Simulation summary

## chalcopyrite ZnGeP2 [No. 122]
r2SCAN+rVV10 results
volume: 19.7 Å³ per atom
observed: volume 20.05 Å³/atom (diffraction)

## Ba2As2O7 [P-1]
PBE0 results
volume: 17.0 Å³ per atom

## PdIn6Sn2 [No. 5]
r2SCAN+rVV10 results
volume: 25.3 Å³ per atom

## L10 PdAu
r²SCAN results
volume: 16.2 Å³ per atom